Computed values

1. GePO2F5 [C2, No. 5], gap: HSE06, wavelength: 589, thickness: 500: r2SCAN with independent particles and HSE06's gap, where absorption reaches 1 per μm photon energy at which the absorption coefficient reaches 1 μm⁻¹ 7.56 eV
2. Mn$_{2}$ScMoO$_{6}$ [R3, no. 146]: r2SCAN meta-GGA magnetic moment per atom 0.00 μ_B/atom
3. KOH·4H$_{2}$O [Cmm2, no. 35]: r2SCAN+rVV10 theoretical band gap 5.30 eV
4. rhombohedral lanthanum aluminate: HSE06 hybrid DFT theoretical band gap 5.32 eV; vs observed: band gap = 5.6 eV (perovskite)
5. RhSe2 [P-3m1]: r2SCAN meta-GGA density ρ 7.28 g/cm³, cohesive energy per atom 3.94 eV/atom, N(E$_{F}$) 0.70 per eV per atom; vs observed: RhSe2 (pyrite, Pa-3): density = 8.012 g/cm³ (powder, X-ray density)
6. Fe$_{4}$Co$_{3}$Ir [Im-3m, no. 229]: r2SCAN meta-GGA magnetic moment per atom 2.37 μ_B/atom
7. Ag2SiF6 [P-3m1]: r2SCAN meta-GGA density ρ 5.57 g/cm³, energy relative to competing phases -78 meV per atom, cohesive energy per atom 4.20 eV/atom
8. LaNi$_{2}$B$_{2}$ [C2/c, no. 15]: r2SCAN meta-GGA magnetic moment per atom 0.00 μ_B/atom
9. potassium triselenide (K$_{2}$Se$_{3}$) [Cmc2$_{1}$, no. 36]: DFT (PBE) magnetic moment per atom 0.00 μ_B/atom
10. YNbN2 [P63/mmc]: r2SCAN meta-GGA magnetic moment per atom 0.00 μ_B/atom
11. CaAlSn [P6$_{3}$/mmc, no. 194]: r2SCAN meta-GGA density ρ 3.96 g/cm³, energy relative to competing phases 8 meV per atom, cohesive energy per atom 3.47 eV/atom, N(E$_{F}$) 0.11 per eV per atom
12. NaCaZr2F11 [Cm]: r2SCAN meta-GGA volume 15.6 Å3/atom
13. MnRuO$_{4}$ [P2$_{1}$/c, no. 14]: PBE, unrelaxed mean altermagnetic band splitting calculated with PBE 0.070 eV, largest altermagnetic band splitting calculated with PBE 0.59 eV, direction-maximized transport spin polarization P$_{max}$ (GGA-PBE) 34 %, maximum site-resolved magnetic moment calculated with PBE 2.23 μB
14. Ba3Au4Se4F2 [I-42m]: r2SCAN+rVV10 volume 24.4 Å3/atom
15. Ta$_{3}$Rh$_{2}$IrSn$_{3}$ [Imm2, no. 44], temperature: 300, doping: 20: r2SCAN meta-GGA complexity factor (n-type, 10²⁰ carriers/cm³, 300 K) 2.9, n-type PF_best/PF_worst at 300 K and the optimal doping for the best axis 1.0, N$_{v}$*K* for holes (p = 10²⁰ cm⁻³, T = 300 K) 8.9, p-type power factor anisotropy at 300 K (best-axis peak over worst-axis value at the same doping) 1.7
16. potassium hexafluoronickelate(IV) (K$_{2}$NiF$_{6}$) [Fm-3m, no. 225]: DFT (PBE) density ρ 2.91 g/cm³, energy relative to competing phases -116 meV per atom, cohesive energy per atom 3.72 eV/atom
17. LiLa(CO$_{3}$)$_{2}$ [C2/c, no. 15]: r2SCAN meta-GGA formation energy per atom -2.34 eV/atom
18. molybdenum mononitride (MoN) [P-6m2, no. 187], NSP calculation: r2SCAN meta-GGA bulk modulus K 366 GPa; vs observed: MoN (hexagonal delta, P63mc): bulk modulus = 335 GPa (powder, synchrotron XRD in diamond-anvil cell)
19. TlIF$_{6}$ [R3, no. 146]: G0W0 from r2SCAN (with r2SCAN's spin-orbit coupling added) theoretical G0W0+SOC direct band gap 7.25 eV, theoretical energy of the minimum direct gap above E$_{g}$ in G₀W₀ with SO coupling 0.26 eV
20. LuYCr$_{2}$O$_{8}$ [I-4m2, no. 119]: r2SCAN+U (remark: the magnetic order is undecided) magnetic moment per atom 0.17 μ_B/atom
21. NaLa(CO$_{3}$)$_{2}$ [Pmc2$_{1}$, no. 26]: r2SCAN, on the structure from HSE06, of the electrons alone, at long wavelengths n (r²SCAN) 1.700, r2SCAN birefringence 0.130
22. K$_{3}$P$_{7}$S$_{19}$ [P2$_{1}$, no. 4]: r2SCAN+rVV10 density ρ 2.24 g/cm³, energy relative to competing phases 10 meV per atom, cohesive energy per atom 3.46 eV/atom
23. Ac$_{2}$C$_{2}$Te [C2/m, no. 12]: r2SCAN meta-GGA formation energy per atom -0.93 eV/atom
24. Sr$_{2}$Pd$_{4}$H [F-43m, no. 216]: r2SCAN meta-GGA volume 18.3 Å3/atom